Al3Li2NiY3 (No. 189) | PBEsol | cell parameter a: 6.985 Å | unit-cell edge length c: 4.190 Å | density ρ: 3.941 g/cm³ | average nearest-neighbour interatomic distance: 2.708 Å | average bond length from Li to its 9 closest atoms: 2.929 Å
MgSc3Ir2 (P4/mmm), Ca substituting for Mg, 1 in 4 | r²SCAN | cell parameter a: 3.143 Å | average distance from the impurity site to the 12 nearest atoms: 3.417 Å | ΔV/V (per-atom volumes): 3.547 %
W2MoSi5C8 (R3m), N substituting for C (site 7 of 8), 3.12% N | r²SCAN | cell parameter a: 3.091 Å | unit-cell edge length c: 65.31 Å | average distance from the impurity site to the 4 nearest atoms: 1.982 Å | ΔV/V (per-atom volumes): -0.372 %
SbSeCl (P63mc), As substituting for Se, 1 in 18 | r2SCAN+D3(BJ) | cell parameter a: 3.971 Å | unit-cell edge length c: 12.25 Å | average distance from the impurity site to the 3 nearest atoms: 2.702 Å | ΔV/V (per-atom volumes): -0.680 %
In7P6As (Imm2), Ge substituting for In (site 3 of 4), 1 in 14 | r²SCAN | cell parameter a: 4.201 Å | b lattice parameter: 29.27 Å | unit-cell edge length c: 5.920 Å | average distance from the impurity site to the 4 nearest atoms: 2.468 Å | ΔV/V (per-atom volumes): -0.494 %
B2 ZnZr, gallium substitutional on zinc (Ga_Zn), 1 in 16 | r²SCAN | cell parameter a: 3.325 Å | average distance from the impurity site to the 8 nearest atoms: 2.883 Å | ΔV/V (per-atom volumes): 0.128 %
C14 Laves phase EuMg2 | PBEsol | cell parameter a: 6.220 Å | unit-cell edge length c: 9.996 Å | density ρ: 3.978 g/cm³ | average nearest-neighbour interatomic distance: 3.246 Å | shortest interatomic contact: 3.073 Å [experiment: a = 6.382, c = 10.309 Å (MgZn2 type (C14))]
Cu2SrSiS4 (No. 121), indium substitutional on silicon (In_Si), 1 in 4 | r²SCAN | cell parameter a: 6.289 Å | unit-cell edge length c: 8.155 Å | average distance from the impurity site to the 4 nearest atoms: 2.417 Å | ΔV/V (per-atom volumes): 2.157 %
NiSO4 (Cmcm) | r²SCAN (remark: not the ground state) | cell parameter a: 5.164 Å | b lattice parameter: 7.850 Å | unit-cell edge length c: 6.293 Å [experiment: a = 5.155, b = 7.842, c = 6.338 Å (diffraction, on the paper's own axes)]
orthorhombic lanthanum vanadium trioxide, cerium substitutional on vanadium (Ce_V), 1 in 8 | PBEsol (remark: not the ground state) | cell parameter a: 5.616 Å | b lattice parameter: 7.879 Å | unit-cell edge length c: 5.551 Å | average distance from the impurity site to the 6 nearest atoms: 2.191 Å | ΔV/V (per-atom volumes): 4.779 %
VTi2HfSi8 (No. 1) | r²SCAN | cell parameter a: 3.531 Å | b lattice parameter: 7.046 Å | unit-cell edge length c: 7.152 Å
AgLaSrSe3 (No. 12), yttrium substitutional on lanthanum (Y_La), 1 in 6 | r²SCAN | cell parameter a: 18.68 Å | b lattice parameter: 4.235 Å | unit-cell edge length c: 8.705 Å | average distance from the impurity site to the 6 nearest atoms: 2.894 Å | ΔV/V (per-atom volumes): -1.244 %
stannite-type CZGeSe, antimony substitutional on selenium (Sb_Se), 1 in 16 | r²SCAN | cell parameter a: 5.590 Å | unit-cell edge length c: 11.30 Å | average distance from the impurity site to the 4 nearest atoms: 2.542 Å | ΔV/V (per-atom volumes): 1.353 %
Cs2RuF2Br4 (I4/mmm) | HSE06 | cell parameter a: 7.675 Å | unit-cell edge length c: 10.45 Å | density ρ: 3.909 g/cm³ | average nearest-neighbour interatomic distance: 2.578 Å | nearest-neighbor distance averaged over Br atoms: 2.505 Å
rock-salt baria (No. 225), zirconium substitutional on barium (Zr_Ba), 1 in 16 | r²SCAN | cell parameter a: 5.461 Å | average distance from the impurity site to the 6 nearest atoms: 2.189 Å | ΔV/V (per-atom volumes): -4.357 %
cubic scandium nitride, substitutional Na impurity at the Sc site, 1 in 16 | r²SCAN | cell parameter a: 4.509 Å | average distance from the impurity site to the 6 nearest atoms: 2.365 Å | ΔV/V (per-atom volumes): 0.701 %
Bi2Te3-type In2Te3 (R-3m), Ru substituting for In, 1 in 14 | r2SCAN+rVV10 | cell parameter a: 4.290 Å | unit-cell edge length c: 29.48 Å | average distance from the impurity site to the 6 nearest atoms: 2.668 Å | ΔV/V (per-atom volumes): 1.603 %
AuCoRh2La6 (No. 146), platinum substitutional on rhodium (Pt_Rh) (next to 1 Au and 6 La), 1 in 8 | r²SCAN | cell parameter a: 7.179 Å | unit-cell edge length c: 19.98 Å | average distance from the impurity site to the 7 nearest atoms: 2.995 Å | ΔV/V (per-atom volumes): 0.289 %
Bi2SO6 (No. 15), vanadium substitutional on sulfur, 1 in 4 | r²SCAN | cell parameter a: 13.97 Å | b lattice parameter: 4.346 Å | unit-cell edge length c: 8.228 Å | average distance from the impurity site to the 4 nearest atoms: 1.704 Å | ΔV/V (per-atom volumes): 1.263 %
CoGe (Pnma) | r²SCAN | cell parameter a: 5.356 Å | b lattice parameter: 3.142 Å | unit-cell edge length c: 6.097 Å | density ρ: 8.517 g/cm³ | average nearest-neighbour interatomic distance: 2.324 Å | shortest interatomic contact: 2.324 Å [experiment: CoGe (Ni3Sn4 type, C2/m): density 8.24 g/cm³ (pycnometric)]
Sn6Mn6Sc (No. 191), antimony substitutional on tin (Sb_Sn) (site 3 of 3), 1 in 18 | PBEsol | cell parameter a: 5.323 Å | unit-cell edge length c: 8.804 Å | average distance from the impurity site to the 14 nearest atoms: 3.073 Å | ΔV/V (per-atom volumes): -0.061 %
ordered PbZr0.5Ti0.5O3 (No. 160), indium substitutional on lead (In_Pb) (site 2 of 2), 1 in 8 | r²SCAN | cell parameter a: 5.728 Å | unit-cell edge length c: 14.27 Å | average distance from the impurity site to the 3 nearest atoms: 2.262 Å | ΔV/V (per-atom volumes): -0.083 %
SnAgLu (No. 157), gallium substitutional on tin (Ga_Sn) (next to 3 Ag and 6 Lu), 1 in 9 | r²SCAN | cell parameter a: 7.269 Å | unit-cell edge length c: 4.377 Å | average distance from the impurity site to the 9 nearest atoms: 2.880 Å | ΔV/V (per-atom volumes): -1.172 %
AgNa2Cl3 (No. 69) | PBEsol | cell parameter a: 5.537 Å | b lattice parameter: 5.538 Å | unit-cell edge length c: 16.59 Å | density ρ: 3.397 g/cm³ | average nearest-neighbour interatomic distance: 2.732 Å | average bond length from Ag to its 6 closest atoms: 2.757 Å